DFT results

With rev-vdW-DF2, we obtain for an ultrathin sheet of α-SnSe (layer count 1) a calculated direct gap Eg,dir of 0.947 eV. Measurements on bulk SnSe (orthorhombic layered, Pnma) find a smallest direct gap of 1.06 eV (single crystal, 300 K, spectroscopic ellipsometry).